DFT results

According to rigid-ion Morse (force field), cubic perovskite BaZrO₃ (+2% biaxial strain in the (110) plane) has an energy relative to the unstrained structure of 11.93 meV atom⁻¹ and an average in-plane normal stress (+ tensile, − compressive) of 6.255 GPa. At the revPBE level, ZrHfSi2 (space group Pmmm) (remark: doubtful: it includes the strain energy of another functional's geometry) shows a formation energy from the elements of -0.51 eV/atom. According to DFT (r2SCAN), Ba₄Bi₃ (space group I4̄3d, cubic) (-1.5% biaxial strain in the (111) plane) has an energy relative to the unstrained structure of 2.964 meV atom⁻¹ and an average in-plane normal stress (+ tensile, − compressive) of -0.664 GPa. According to PET-OMAD-S (machine-learned potential), Cs2CuAsBr6 (space group P4/mmm) (remark: without LO-TO splitting) has an ω_max(Γ) of 153 1/cm. According to PET-OMAD-S (machine-learned potential), ordered Ge₀.₇₅Si₀.₂₅ (space group P6̄m2, hexagonal) (-3% uniaxial strain along [0001]) has a lowest optical phonon frequency at Γ (imaginary shown as negative) of 49.53 1/cm. According to HSEsol, Pb3CdS4 (space group R-3m) has a computed smallest valence-to-conduction band gap at the same k-point of 1.001 eV. According to DFT-LDA, ordered Si₀.₅Ge₀.₅ (space group Pmma, orthorhombic) (+1% biaxial strain in the (010) plane) has an energy relative to the unstrained structure of 2.582 meV atom⁻¹ and an average in-plane normal stress (+ tensile, − compressive) of 1.946 GPa. According to DFT-LDA, ZrTi₆PtSi₈ (space group Pm, monoclinic) (at 2.5 GPa) has a computed E_g of 0.00 eV. At the DFT (PBEsol) level, face-centered cubic Au shows an elastic constant C44 of 37.66 GPa, a Poisson's ratio (Hill) of 0.430, a polycrystalline longitudinal sound velocity of 3.307 km s⁻¹, an isotropic aggregate V_S of 1.159 km s⁻¹ and a Debye temperature from elastic constants of 151.7 K. Experimentally, it has a C44 of 41.5 GPa (fcc, single crystal, 298 K), a Poisson's ratio of 0.42 (hard drawn), a longitudinal speed of sound of 3.2 km/s, a transverse speed of sound of 1.2 km/s (polycrystal, 295 K) and a Debye temperature of 162 K (fcc). At the DFT (PBEsol) level, FeIrPdNi (space group Pmmm) shows an average DOS within approximately ±0.2 eV of the Fermi level of 0.992 states/eV per atom, a Fermi velocity averaged over the Fermi surface of 3.106 10⁵ m/s, a spin polarization P close to the Fermi level of -4.14 % and a maximum spin magnetic moment on a single atom of 3.035 μ_B. According to AM05, Fe₃NiB₂ (space group Fmm2, orthorhombic) has an average DOS within approximately ±0.2 eV of the Fermi level of 0.742 states/eV per atom, a spin polarization P close to the Fermi level of -19.74 % and a maximum spin magnetic moment on a single atom of 2.003 μ_B. According to DFT (PBE), Na₂CoAlO₄ (space group C2/m, monoclinic) (-2.4% uniaxial strain along [001]) has a computed smallest valence-to-conduction band gap at the same k-point of 1.315 eV. According to rigid-ion Morse (force field), MgZn₂O₃ (space group R3, rhombohedral) (+0.8% biaxial strain in the (0001) plane) has an average volume per atom of 11.8 Å³/atom. At the DFT (PBEsol) level, MnSe₂ (space group Pa3̄, cubic) (+1% biaxial strain in the (001) plane) (remark: not the ground state) shows a calculated density of 7.147 g/cm^3, a mean nearest-neighbour distance of 2.401 Å, a shortest Se–neighbor distance in the first coordination shell of 2.401 Å, a longest Se bond length in the first coordination shell of 2.579 Å and an out-of-plane strain normal to (001) of -0.323 %. According to DFT (PBEsol), a two-dimensional (2D) nanosheet of TiSSe (+3% biaxial strain in its plane) has a WF of 5.43 eV. According to DFT (PBE), WSe3 (space group P-421m) has a calculated density of 4.005 g/cm^3, a mean nearest-neighbour distance of 2.310 Å, an a-axis length of 13.25 Å, a cell length c of 3.974 Å and a mean first-shell distance ⟨R⟩ for the Se site of 2.861 Å. According to PBE0@PBE, alpha-SnSe (space group Pnma, orthorhombic) (-2.4% biaxial strain in the (100) plane) (remark: doubtful: the step to a band edge, which was taken from another method's bands, may not hold here) has a computed E_g of 1.11 eV. Experimentally, unstrained SnSe (Pnma) has a band gap of 0.9 eV (approximate). According to PBE+D3(BJ), Pd₃P₂S₈ (space group P3̄m1, trigonal) (+3% uniaxial strain along [1-100]) has a lowest optical phonon frequency at Γ (imaginary shown as negative) of 77.79 1/cm, a mean high-frequency relative permittivity of 7.138 and a directionally averaged long-wavelength refractive index of 2.672. At the DFT (PBEsol) level, a two-dimensional (2D) nanosheet of GaTe shows a computed smallest valence-to-conduction band gap at the same k-point of 1.974 eV. At the HSE03 level, ordered Ge₀.₂₅Sn₀.₇₅O₂ (space group C2/m, monoclinic) shows a computed E_g of 2.10 eV. According to DFT (PBEsol), WC-type TaC (space group P6̄m2, hexagonal) has a calculated density of 14.16 g/cm^3, a mean nearest-neighbour distance of 2.256 Å, an a-axis length of 3.024 Å, a cell length c of 2.856 Å and an average Ta-site bond length (6 nearest neighbors) of 2.256 Å. As measured, TaC (fcc, Fm-3m) has a density of 14.5 g/cm³. According to PET-MAD-S 1.6 (machine-learned potential), ordered Mo₀.₅W₀.₅S₂ (space group P3̄m1, trigonal) (remark: doubtful: it includes the strain energy of another functional's geometry) has a formation energy from the elements of -0.96 eV/atom. At the DFT (PBEsol) level, a sheet of GeSb2SeTe3 shows an a-axis length of 4.130 Å, a mean nearest-neighbour distance of 2.913 Å, a thickness d from the bottommost to the topmost atom of 10.63 Å, a shortest Te–neighbor distance in the first coordination shell of 2.781 Å and a longest Te bond length in the first coordination shell of 3.174 Å. According to DFT-LDA, ZrGa₃ (space group Pm3̄m, cubic) (remark: doubtful) has an average DOS within approximately ±0.2 eV of the Fermi level of 0.464 states/eV per atom and a Fermi velocity averaged over the Fermi surface of 7.237 10⁵ m/s.